| compound | space group | system | theory | result | experiment |
|---|---|---|---|---|---|
| hexagonal V5Ge3 | P63/mcm, no. 193 | +1% uniaxial deformation along [1-100] | DFT-PBEsol | V/N 14 Å3/atom | unstrained V5Ge3 (P63/mcm): volume = 14.23 Å³/atom (diffraction) |
| orthorhombic PdPtSi2 | Pmc21, no. 26 | - | TM | density of states within about 0.2 eV of the Fermi energy 0.243 states/eV per atom | - |
| trigonal CsCdIrCl6 | P312, no. 149 | - | vdW-DF-cx | stiffness matrix element C33 23.00 GPa; stiffness matrix element C44 8.39 GPa; polycrystalline Poisson's ratio ν (Hill average) 0.357; speed of sound (longitudinal, polycrystalline) 2.807 km/s; v_t (polycrystal) 1.324 km/s; Θ_D (elastic) 141.5 K | - |
| orthorhombic RbNiVO4 | Pnma, no. 62 | - | PBE+U | largest local magnetic moment (spin contribution) 1.770 μB | - |